DFT results

PBE run on LiSbTiSnO6 [R3] finished: conduction-band effective mass = 1.41 m_0
vdW-DF run on RuGe [Pm-3m], neutral O at an interstitial site (O_i), 32-atom cell finished: calculated energy of the lowest unoccupied state relative to the highest occupied state = 0.000 eV
PBE run on rock-salt SnSe [Fm-3m], In substituting for Sn, 1 in 16 (remark: doubtful) finished: total spin magnetic moment of the cell = 0.379 μB, largest local magnetic moment (spin contribution) = 0.048 μB
PBEsol run on (100) Cr2Ti3N5 surface [C2/m], 16.7 Å film finished: calculated Eg = 0.00 eV
PBE run on (110) PtHfSi surface [F-43m], 4.3 Å film finished: ionization potential = 4.02 eV
PBE run on (100) MoGeSi surface [Pnma], 9.3 Å film finished: work function Φ = 4.89 eV
PBE run on InGaS3 [R32], neutral Ga-on-In antisite, 30-atom cell finished: average outward displacement of the defect's nearest neighbors = -0.102 Å, maximum host-atom displacement Δr_max = 0.127 Å
LDA run on α-GeSe [Pnma], sheet, 1 layer finished: CBM depth below vacuum = 3.71 eV; vs measured: GeSe (Pnma): electron affinity 4.27 eV (ionisation energy less the band gap)